Relaxed structures from a DFT study of interstitial Cr in InP (F-43m)

They can include metastable forms and reference structures, such as a clean host or a free molecule. Learned potentials proposed many of the starting structures, and made any amorphous part.

A periodic cell (CrIn27P27, charge +1, net moment 5 μB), relaxed in HSE06:
55
Lattice="-8.8286 0 8.8286 0 8.8286 8.8286 -8.8286 8.8286 0" pbc="T T T"
In -0.015 0.025 0.016
In -2.915 2.917 0.007
In -5.881 5.877 0.076
In -2.905 0.026 2.906
In -5.873 2.936 2.937
In -0.006 2.916 2.914
In -2.937 5.864 2.938
In -5.878 8.805 2.938
P -4.402 4.394 4.407
P -7.342 7.332 4.407
P -10.28 10.285 4.421
In -5.874 0.083 5.875
In -8.814 2.936 5.878
In -11.673 5.877 5.87
In -5.873 5.866 5.877
In -0.073 5.876 5.88
In -8.807 8.806 5.871
In -2.937 8.806 5.88
In -5.872 11.67 5.873
In -11.761 11.763 5.875
P -7.342 4.393 7.348
P -4.401 7.332 7.347
P -10.272 7.349 7.36
P -13.213 10.294 7.364
P -7.353 10.268 7.358
P -10.295 13.212 7.362
In -8.809 5.865 8.813
In -11.755 8.812 8.821
In -5.867 8.806 8.811
In -8.817 11.749 8.82
In -14.702 11.763 8.816
In -11.76 14.704 8.817
P -10.287 4.408 10.29
P -13.217 7.35 10.304
P -7.355 7.35 10.277
P -16.158 10.285 10.296
P -10.288 10.279 10.291
P -4.417 10.286 10.285
P -13.215 13.213 10.281
P -7.359 13.213 10.3
P -10.287 16.162 10.292
In -5.867 5.875 11.677
In -8.82 8.813 11.757
In -11.757 11.752 11.76
In -8.815 14.705 11.764
P -10.302 7.35 13.219
P -13.217 10.265 13.221
P -7.362 10.296 13.217
P -16.169 13.226 13.237
P -10.277 13.213 13.22
P -13.222 16.182 13.225
Cr -14.694 14.726 14.709
P -10.294 10.287 16.162
P -13.235 13.228 16.172
P -16.183 16.181 16.184

A periodic cell (CrIn27P27, net moment 4 μB), relaxed in HSE06:
55
Lattice="-8.8286 0 8.8286 0 8.8286 8.8286 -8.8286 8.8286 0" pbc="T T T"
In -0.027 0.034 0.012
In -2.937 2.931 0.009
In -5.891 5.872 0.097
In -2.938 0.033 2.921
In -5.893 2.948 2.945
In -0.03 2.938 2.918
In -8.83 5.893 2.946
In -2.956 5.889 2.945
In -5.893 8.829 2.952
P -4.422 4.413 4.416
P -7.36 7.357 4.415
P -10.301 10.302 4.425
In -5.886 0.081 5.89
In -8.83 2.947 5.883
In -2.95 2.954 5.882
In -11.674 5.874 5.889
In -5.888 5.893 5.887
In -0.072 5.885 5.896
In -8.821 8.83 5.883
In -2.945 8.823 5.889
In -5.873 11.679 5.904
P -7.359 4.413 7.353
P -10.286 7.375 7.365
P -4.412 7.352 7.362
P -13.229 10.311 7.374
P -7.372 10.283 7.374
P -10.31 13.226 7.374
In -5.893 2.953 8.824
In -8.829 5.888 8.822
In -2.945 5.889 8.83
In -11.77 8.827 8.835
In -5.886 8.822 8.83
In -8.829 11.77 8.838
P -10.31 4.425 10.294
P -13.241 7.373 10.315
P -7.369 7.358 10.295
P -16.18 10.303 10.304
P -10.302 10.292 10.304
P -4.431 10.303 10.297
P -13.231 13.226 10.295
P -7.382 13.231 10.321
P -10.304 16.184 10.302
In -5.881 5.885 11.704
In -8.834 8.829 11.772
In -11.766 11.771 11.775
P -10.311 7.356 13.236
P -13.232 10.283 13.232
P -7.369 10.305 13.234
P -16.186 13.227 13.246
P -10.284 13.232 13.224
P -13.231 16.185 13.251
Cr -14.692 14.665 14.747
P -10.306 10.302 16.173
P -13.24 13.248 16.188
P -16.185 16.188 16.202

A periodic cell (CrIn27P27, charge -2, net moment 4 μB), relaxed in HSE06 with forces of up to 0.13 eV/Å left:
55
Lattice="-8.8286 0 8.8286 0 8.8286 8.8286 -8.8286 8.8286 0" pbc="T T T"
In -0.066 2.95 2.929
In -2.981 5.886 2.912
In -5.948 8.806 2.881
P -7.417 7.311 4.337
P -4.45 4.402 4.38
P -10.341 10.263 4.365
In -2.99 2.9 5.842
In -5.918 5.885 5.848
In -0.068 5.857 5.827
In -8.85 8.819 5.812
In -5.972 11.755 5.842
In -10.724 5.211 6.936
P -7.38 4.431 7.333
P -4.462 7.366 7.313
P -13.295 10.263 7.32
P -7.386 10.261 7.313
P -10.356 13.214 7.304
P -10.049 7.566 7.608
In -5.905 2.949 8.765
In -3.004 5.858 8.765
In -11.848 8.814 8.805
In -5.9 8.85 8.825
In -8.89 11.723 8.769
In -6.012 14.704 8.752
In -8.646 5.947 9.013
P -13.322 7.309 10.241
P -16.243 10.31 10.247
P -13.293 13.241 10.247
P -7.43 13.216 10.235
P -10.378 16.203 10.223
P -10.323 4.433 10.282
P -10.344 10.254 10.268
P -4.425 10.32 10.284
P -7.191 7.377 10.465
In -11.813 11.75 11.682
In -5.935 11.772 11.723
In -8.911 14.706 11.653
In -8.832 8.846 11.757
In -3.03 8.794 11.761
In -14.551 14.713 11.934
P -10.338 13.238 13.082
P -10.346 7.368 13.197
P -13.313 10.286 13.173
P -7.376 10.318 13.233
P -16.24 13.245 13.193
P -13.073 16.205 13.415
Cr -12.592 13.887 13.907
In -5.901 8.792 14.632
In -11.835 8.836 14.653
In -8.908 11.811 14.658
P -10.367 10.294 16.121
P -16.269 16.201 16.113
P -13.407 13.237 16.156
In -8.899 8.847 17.591
In -11.825 11.813 17.582

A periodic cell (CrIn27P27, charge -1, net moment 3 μB), relaxed in HSE06 with forces of up to 0.10 eV/Å left:
55
Lattice="-8.8286 0 8.8286 0 8.8286 8.8286 -8.8286 8.8286 0" pbc="T T T"
In -0.002 0.03 0.03
In -2.934 2.941 0.015
In -5.905 5.866 0.07
In -5.895 2.956 2.939
In -8.829 5.895 2.947
In -5.888 8.824 2.938
In -11.747 8.855 2.948
In -8.831 11.759 2.946
P -4.425 4.424 4.415
P -7.361 7.368 4.413
P -10.298 10.311 4.434
In -5.899 0.067 5.876
In -8.834 2.958 5.885
In -2.949 2.96 5.886
In -11.691 5.865 5.883
In -5.887 5.907 5.888
In -0.057 5.884 5.891
In -8.833 8.824 5.89
In -5.878 11.628 5.9
P -7.358 4.425 7.353
P -10.3 7.364 7.364
P -4.41 7.366 7.366
P -13.246 10.317 7.357
P -7.38 10.264 7.387
P -10.316 13.244 7.369
In -5.885 2.959 8.828
In -8.83 5.893 8.831
In -11.785 8.831 8.819
In -5.88 8.825 8.85
In -8.837 11.779 8.828
In -11.764 14.729 8.84
P -10.296 4.42 10.308
P -13.246 7.361 10.297
P -7.366 7.357 10.303
P -16.173 10.315 10.306
P -10.312 10.296 10.293
P -4.419 10.304 10.311
P -13.233 13.244 10.289
P -7.387 13.238 10.314
P -10.299 16.197 10.307
In -5.879 5.881 11.727
In -11.779 5.894 11.768
In -8.837 8.834 11.766
In -11.775 11.781 11.769
P -10.308 7.361 13.233
P -13.221 10.266 13.222
P -7.378 10.318 13.227
P -10.288 13.238 13.219
P -13.235 16.198 13.244
P -16.175 13.201 13.263
In -11.759 8.828 14.724
Cr -14.699 14.597 14.732
P -10.296 10.306 16.185
P -13.256 13.214 16.171
P -16.198 16.204 16.19

A periodic cell (CrIn27P27, charge +3, net moment 3 μB), relaxed in DD-RSH-CAM with forces of up to 0.17 eV/Å left:
55
Lattice="-8.8286 0 8.8286 0 8.8286 8.8286 -8.8286 8.8286 0" pbc="T T T"
In -0.046 0.036 0.046
In -2.916 2.936 0.027
In -5.884 5.894 0.157
In -2.896 0.035 2.896
In -0.03 2.93 2.911
In -5.873 2.946 2.958
In -8.81 5.885 2.959
In -2.956 5.881 2.958
In -5.893 8.821 2.965
P -4.414 4.402 4.419
P -7.35 7.338 4.423
P -10.295 10.288 4.431
In -5.886 0.128 5.886
In -8.813 2.946 5.898
In -2.955 2.946 5.88
In -11.614 5.891 5.887
In -5.882 5.88 5.887
In -0.161 5.894 5.885
In -8.807 8.823 5.879
In -2.961 8.823 5.898
In -5.881 11.663 5.888
P -7.351 4.404 7.355
P -4.417 7.339 7.355
P -10.269 7.377 7.381
P -13.221 10.297 7.379
P -7.368 10.281 7.373
P -10.32 13.202 7.377
In -5.893 2.947 8.814
In -8.814 5.88 8.815
In -2.956 5.885 8.814
In -11.76 8.835 8.839
In -5.873 8.825 8.81
In -8.828 11.766 8.835
P -10.298 4.432 10.303
P -13.217 7.378 10.33
P -7.379 7.379 10.27
P -16.168 10.287 10.305
P -10.299 10.297 10.303
P -4.423 10.289 10.298
P -13.224 13.203 10.277
P -7.37 13.203 10.327
P -10.297 16.138 10.302
In -5.886 5.893 11.61
In -8.835 8.838 11.762
In -11.767 11.768 11.772
P -10.328 7.381 13.218
P -13.225 10.279 13.23
P -7.376 10.301 13.224
P -10.271 13.203 13.228
P -13.234 16.142 13.247
P -16.171 13.26 13.259
Cr -14.729 14.753 14.699
P -10.302 10.288 16.175
P -13.247 13.262 16.18
P -16.184 16.143 16.193

A periodic cell (CrIn27P27, charge +2, net moment 4 μB), relaxed in DD-RSH-CAM:
55
Lattice="-8.8286 0 8.8286 0 8.8286 8.8286 -8.8286 8.8286 0" pbc="T T T"
In -0.029 0.056 0.034
In -2.91 2.91 0.01
In -5.881 5.878 0.125
In -2.888 0.056 2.89
In -5.866 2.945 2.939
In -0.007 2.911 2.91
In -8.811 5.878 2.942
In -2.939 5.852 2.943
In -5.881 8.792 2.945
P -4.405 4.396 4.411
P -7.342 7.326 4.409
P -10.277 10.286 4.431
In -5.874 0.167 5.876
In -8.81 2.944 5.882
In -2.935 2.945 5.869
In -11.626 5.878 5.87
In -5.874 5.867 5.876
In -0.117 5.878 5.882
In -8.807 8.793 5.868
In -2.941 8.792 5.882
In -5.876 11.605 5.876
P -7.338 4.394 7.343
P -4.403 7.327 7.344
P -10.266 7.354 7.374
P -7.368 10.248 7.371
P -13.197 10.311 7.379
P -10.304 13.207 7.37
In -5.879 2.943 8.813
In -8.805 5.854 8.807
In -2.939 5.877 8.812
In -11.75 8.815 8.83
In -5.866 8.793 8.806
In -8.819 11.75 8.82
P -10.286 4.407 10.289
P -13.204 7.351 10.314
P -7.371 7.356 10.268
P -16.144 10.285 10.301
P -10.288 10.287 10.289
P -4.428 10.285 10.28
P -13.208 13.205 10.274
P -7.367 13.206 10.31
P -10.287 16.156 10.291
In -5.867 5.881 11.626
In -8.828 8.818 11.75
In -11.759 11.748 11.76
P -10.306 7.353 13.208
P -13.209 10.249 13.213
P -7.376 10.311 13.2
P -10.271 13.204 13.213
P -16.143 13.225 13.259
P -13.246 16.158 13.251
Cr -14.697 14.765 14.703
P -10.296 10.284 16.15
P -13.258 13.226 16.149
P -16.153 16.157 16.16

A periodic cell (CrIn27P27, charge +1, net moment 5 μB), relaxed in DD-RSH-CAM:
55
Lattice="-8.8286 0 8.8286 0 8.8286 8.8286 -8.8286 8.8286 0" pbc="T T T"
In -0.017 0.027 0.018
In -2.914 2.915 0.009
In -5.881 5.877 0.079
In -2.903 0.028 2.905
In -5.873 2.936 2.937
In -0.008 2.914 2.912
In -2.937 5.863 2.938
In -5.878 8.805 2.938
P -4.402 4.394 4.408
P -7.341 7.331 4.407
P -10.28 10.285 4.421
In -5.874 0.085 5.875
In -8.814 2.936 5.879
In -11.671 5.877 5.87
In -5.873 5.866 5.877
In -0.075 5.876 5.88
In -8.807 8.806 5.87
In -2.937 8.805 5.881
In -5.872 11.668 5.873
In -11.761 11.763 5.875
P -7.342 4.393 7.347
P -4.401 7.331 7.347
P -10.27 7.35 7.361
P -13.212 10.296 7.366
P -7.353 10.267 7.359
P -10.296 13.212 7.363
In -8.809 5.864 8.813
In -11.754 8.812 8.821
In -5.866 8.805 8.811
In -8.817 11.749 8.82
In -14.703 11.763 8.817
In -11.76 14.704 8.817
P -10.287 4.408 10.29
P -13.216 7.351 10.305
P -7.356 7.351 10.275
P -16.158 10.286 10.297
P -10.288 10.28 10.291
P -4.417 10.287 10.285
P -13.214 13.213 10.28
P -7.36 13.212 10.302
P -10.287 16.163 10.292
In -5.868 5.876 11.675
In -8.82 8.813 11.756
In -11.757 11.751 11.759
In -8.815 14.705 11.764
P -10.303 7.351 13.218
P -13.217 10.264 13.22
P -7.364 10.297 13.216
P -16.174 13.222 13.232
P -10.276 13.213 13.219
P -13.217 16.187 13.221
Cr -14.695 14.725 14.709
P -10.294 10.287 16.162
P -13.23 13.224 16.177
P -16.187 16.186 16.189

A periodic cell (CrIn27P27, net moment 4 μB), relaxed in DD-RSH-CAM:
55
Lattice="-8.8286 0 8.8286 0 8.8286 8.8286 -8.8286 8.8286 0" pbc="T T T"
In -0.026 0.033 0.021
In -2.928 2.928 0.019
In -5.893 5.884 0.093
In -2.928 0.033 2.922
In -5.888 2.949 2.948
In -0.026 2.933 2.922
In -8.832 5.894 2.944
In -2.953 5.886 2.949
In -5.897 8.828 2.948
P -4.419 4.414 4.418
P -7.36 7.353 4.416
P -10.301 10.304 4.425
In -5.886 0.085 5.891
In -8.828 2.949 5.888
In -2.949 2.952 5.885
In -11.682 5.885 5.884
In -5.888 5.891 5.888
In -0.08 5.884 5.895
In -8.826 8.829 5.879
In -2.947 8.822 5.893
In -5.883 11.676 5.892
P -7.357 4.414 7.356
P -10.285 7.371 7.369
P -4.413 7.35 7.362
P -13.23 10.312 7.374
P -7.371 10.279 7.375
P -10.312 13.226 7.375
In -5.89 2.951 8.826
In -8.826 5.886 8.824
In -2.944 5.887 8.831
In -11.771 8.83 8.832
In -5.882 8.821 8.829
In -8.832 11.768 8.835
P -10.305 4.425 10.3
P -13.235 7.371 10.318
P -7.369 7.363 10.292
P -16.18 10.305 10.303
P -10.3 10.29 10.304
P -4.427 10.302 10.299
P -13.229 13.226 10.292
P -7.377 13.228 10.319
P -10.304 16.182 10.301
In -5.881 5.883 11.695
In -8.832 8.828 11.773
In -11.769 11.768 11.771
P -10.313 7.362 13.236
P -13.23 10.279 13.232
P -7.371 10.309 13.234
P -16.193 13.227 13.239
P -10.286 13.228 13.228
P -13.232 16.194 13.238
Cr -14.703 14.677 14.734
P -10.305 10.301 16.178
P -13.235 13.234 16.197
P -16.195 16.195 16.202

A periodic cell (CrIn27P27, charge -2, net moment 4 μB), relaxed in DD-RSH-CAM with forces of up to 0.14 eV/Å left:
55
Lattice="-8.8286 0 8.8286 0 8.8286 8.8286 -8.8286 8.8286 0" pbc="T T T"
In -2.98 5.877 2.917
In -5.93 8.815 2.9
P -7.404 7.312 4.342
P -4.461 4.398 4.37
P -10.331 10.302 4.357
In -2.995 2.92 5.837
In -5.915 5.876 5.849
In -0.047 5.875 5.83
In -8.878 8.803 5.787
In -2.989 8.828 5.842
In -5.989 11.731 5.886
In -10.754 5.148 6.904
P -7.376 4.439 7.34
P -4.465 7.365 7.319
P -7.432 10.25 7.303
P -13.302 10.3 7.329
P -10.357 13.234 7.304
P -10.129 7.53 7.528
In -5.908 2.98 8.801
In -3.002 5.876 8.786
In -11.872 8.8 8.781
In -5.894 8.883 8.795
In -8.901 11.739 8.761
In -5.996 14.696 8.762
In -8.69 5.961 8.968
P -10.357 10.247 10.229
P -7.433 13.211 10.23
P -10.365 16.204 10.241
P -10.315 4.441 10.286
P -13.318 7.31 10.254
P -16.222 10.311 10.265
P -4.428 10.304 10.295
P -13.292 13.274 10.309
P -7.263 7.445 10.392
In -11.773 11.731 11.672
In -5.939 11.768 11.72
In -8.9 14.7 11.667
In -8.856 2.981 11.754
In -3.016 8.796 11.776
In -8.862 8.879 11.764
In -14.629 14.844 11.857
P -10.303 13.206 13.11
P -10.339 7.366 13.194
P -13.292 10.304 13.196
P -7.361 10.301 13.23
P -16.178 13.277 13.196
P -13.074 16.162 13.413
Cr -12.663 13.761 13.831
In -5.884 8.792 14.645
In -8.86 11.767 14.684
P -10.346 10.275 16.142
P -16.248 16.202 16.124
P -13.378 13.205 16.186
In -8.875 8.841 17.613
In -11.798 11.772 17.628

A periodic cell (CrIn27P27, charge -1, net moment 3 μB), relaxed in DD-RSH-CAM with forces of up to 0.16 eV/Å left:
55
Lattice="-8.8286 0 8.8286 0 8.8286 8.8286 -8.8286 8.8286 0" pbc="T T T"
In -0.007 0.029 0.033
In -2.922 2.922 0.028
In -5.899 5.872 0.082
In -5.894 2.953 2.942
In -8.828 5.896 2.948
In -2.951 5.888 2.94
In -5.888 8.827 2.942
In -11.742 8.854 2.944
In -8.839 11.75 2.938
P -4.427 4.423 4.413
P -7.36 7.367 4.413
P -10.3 10.308 4.435
In -5.901 0.069 5.874
In -8.83 2.954 5.886
In -2.954 2.96 5.884
In -11.681 5.87 5.89
In -5.887 5.904 5.888
In -0.071 5.889 5.885
In -8.829 8.825 5.89
In -2.932 8.828 5.898
In -5.876 11.639 5.903
P -7.359 4.425 7.351
P -10.293 7.368 7.37
P -4.412 7.365 7.364
P -13.247 10.314 7.356
P -7.377 10.269 7.386
P -10.318 13.24 7.368
In -5.888 2.96 8.823
In -8.828 5.886 8.832
In -2.937 5.903 8.838
In -11.783 8.833 8.82
In -5.877 8.824 8.848
In -8.838 11.777 8.829
P -10.297 4.417 10.308
P -13.242 7.366 10.303
P -7.371 7.362 10.295
P -16.171 10.313 10.303
P -10.314 10.297 10.293
P -4.42 10.3 10.314
P -13.233 13.241 10.286
P -7.387 13.235 10.314
P -10.298 16.195 10.307
In -5.883 5.886 11.711
In -8.839 8.834 11.764
In -11.773 11.779 11.768
P -10.316 7.365 13.228
P -13.221 10.272 13.225
P -7.38 10.316 13.225
P -16.188 13.205 13.247
P -10.288 13.235 13.221
P -13.23 16.196 13.238
Cr -14.701 14.619 14.731
P -10.293 10.303 16.183
P -13.238 13.214 16.193
P -16.204 16.202 16.195
